Computed values

DFT-r2SCAN predicts that Pt2Zr (space group I4/mmm) has a volume per atom of 17.5 Å3/atom.
DFT-r2SCAN predicts that FeNiSi (space group Pnma) has a volume per atom of 11.4 Å3/atom.
r2SCAN+rVV10 gives C3H6NO5PZn (space group P21/c) a volume per atom of 9.7 Å3/atom. As measured, it has a volume of 9.87 Å³/atom (293 K, diffraction).
DFT-r2SCAN gives ScTi (space group Pbcm) a volume per atom of 21.5 Å3/atom.
DFT-r2SCAN predicts that Ba2HfO6Y (space group Fm-3m) has a volume per atom of 15.9 Å3/atom.
DFT-r2SCAN gives Ag2Au3Zn7 (space group P2/m) a volume per atom of 16.1 Å3/atom.
DFT-r2SCAN predicts that CPuRe2Si (space group Cmcm) has a volume per atom of 15.7 Å3/atom.
DFT-r2SCAN gives O2Sn3Sr7 (space group Cmmm) a volume per atom of 28.4 Å3/atom.
DFT-r2SCAN predicts that B4Pd12Y (space group Im-3) has a volume per atom of 14.2 Å3/atom.
DFT-r2SCAN gives Ga4Pt3Y2Zn (space group P-4m2) a volume per atom of 18.3 Å3/atom.
r2SCAN+rVV10 predicts that CsGaK2Sb2 (space group Ibam) has a volume per atom of 39.7 Å3/atom.
DFT-r2SCAN predicts that Ag4Pt3 (space group C2/m) has a volume per atom of 16.3 Å3/atom.
DFT-r2SCAN gives LaAuAs2 (space group Pnma) a volume per atom of 22.8 Å3/atom.
r2SCAN+rVV10 gives Rb2NaScAt6 (space group Fm-3m) a volume per atom of 44.9 Å3/atom.
DFT-r2SCAN gives N8ORaSi6 (space group Imm2) a volume per atom of 12.0 Å3/atom.
DFT-r2SCAN predicts that B6CoCr9 (space group I4/m) has a volume per atom of 9.1 Å3/atom.